First-principles data

We ran PBE on TiYRbO4 (space group #107) and found that its calculated energy gap is 2.5 eV. When ordered Sn0.25Ge0.25Si0.5O2 (space group #35) (+3.6% uniaxial deformation along [100], cell otherwise fixed) is calculated with rSCAN, the calculated energy gap is 2.7 eV. When cubic AlLaO3 (space group #221) (biaxially strained by -0.8% in the (001) plane) is calculated with PBEsol, the calculated energy gap is 3.3 eV. In the lab, unstrained AlLaO3 (amorphous) shows a band gap of 5.6 eV. When Ga5InSbAs5 (space group #156) (biaxially strained by +1% in the (0001) plane) is calculated with vdW-DF, the calculated energy gap is 0.0 eV. We ran vdW-DF on PbGe2SnTe5 (space group #156) (at 0.5 GPa) and found that its calculated energy gap is 0.0 eV. When PtZrS4 (space group #10) is calculated with GW (G0W0 from LDA) (remark: doubtful: the step to a band edge, which was taken from another method's bands, may not hold here), the calculated energy gap is 1.2 eV. When B1 KH is calculated with HSE06, the calculated energy gap is 4.5 eV. When Ga5P2As2Sb (space group I-4m2) (on the lattice of In5P2As2Sb) is calculated with HSE06+D3(BJ), the calculated energy gap is 0.0 eV. We ran r2SCAN on NiPd3Pt4Si8 (space group #6) (biaxially strained by +2% in the (001) plane) and found that its calculated energy gap is 0.0 eV. We ran GW (G0W0 from PBE) on ordered Mg0.25Zn0.75O (space group #156) and found that its calculated energy gap is 2.4 eV. Experimentally, Mg0.25Zn0.75O (alloy, wurtzite, P63mc) has a band gap of 3.8 eV (film, 300 K, optical absorption). We ran LDA on GeSi3C3Sn (space group C2) (+4.5% biaxial strain in the (001) plane) and found that its calculated energy gap is 0.3 eV. We ran MS2 on SnZrNbO6 (space group #156) (using the NbZrTiO6 cell parameters) and found that its calculated energy gap is 0.0 eV. When B4N3P (space group #25) is calculated with HSE06, the calculated energy gap is 2.1 eV. We ran HSE06 on LuRbSe2 (space group #166) and found that its calculated energy gap is 2.9 eV. When InGaSe2 (space group R3m) is calculated with GW (G0W0 from PBE), the calculated energy gap is 1.1 eV. When α-Ge3N4 is calculated with PBEsol0, the calculated energy gap is 4.5 eV. We ran HSE06@PBE on rock-salt CsCl (space group Fm-3m) and found that its calculated energy gap is 6.3 eV. When CsCl (Pm-3m) is measured, the band gap is 8.1 eV. We ran r2SCAN on TiSiO4 (space group P2) and found that its calculated energy gap is 4.1 eV. When inverse spinel SnCd2O4 (space group #74) is calculated with PBE+D3(BJ) (remark: doubtful: the gap is so narrow that the bands may be crossed or inverted), the calculated energy gap is 0.1 eV. When a nanosheet of MoTe2 (in-plane εxx = εyy = +1.2%) is calculated with LDA, the calculated energy gap is 1.1 eV. When Ti2HfPb3O9 (space group #25) is calculated with r2SCAN, the calculated energy gap is 2.4 eV. When Co2HfSc (space group #225) is calculated with PBE, the calculated energy gap is 0.0 eV. We ran rVV10 on Al2Ru (space group #164) and found that its calculated energy gap is 0.0 eV. As measured, Al2Ru (Fddd) has a band gap of 0.3 eV (polycrystal, 95% dense, Arrhenius fit of resistivity above 500 K). When SnCu2Co (space group #99) is calculated with PBE, the calculated energy gap is 0.0 eV. We ran revPBE on AlZnRe2Mo2 (space group #8) and found that its calculated energy gap is 0.0 eV. When ordered Mg0.5Zn0.5O (space group #166) is calculated with HSE06@PBE, the calculated energy gap is 4.5 eV. Measurements on Mg0.5Zn0.5O (alloy) find a band gap of 4.5 eV (film). When Y3CF5 (space group #189) (at 4 GPa) is calculated with HSE06@PBE, the calculated energy gap is 2.0 eV. When ZrPbNSb (space group #156) is calculated with PBEsol, the calculated energy gap is 0.0 eV. We ran GW (G0W0 from PBE) on cubic Li3Sb (using the Li3Bi cell parameters) and found that its calculated energy gap is 1.3 eV. When unstrained Li3Sb (β, Fm-3m) is measured, the band gap is 1.25 eV. We ran PBE0@PBE on ZrSrBaGeO6 (space group #216) (using the BaSrZrSnO6 cell parameters) and found that its calculated energy gap is 5.6 eV. When a nanosheet of SnWSe4 is calculated with PBE, the calculated energy gap is 0.0 eV. We ran PBE+D3(BJ) on Zr5AsPTe4 (space group #160) and found that its calculated energy gap is 0.0 eV.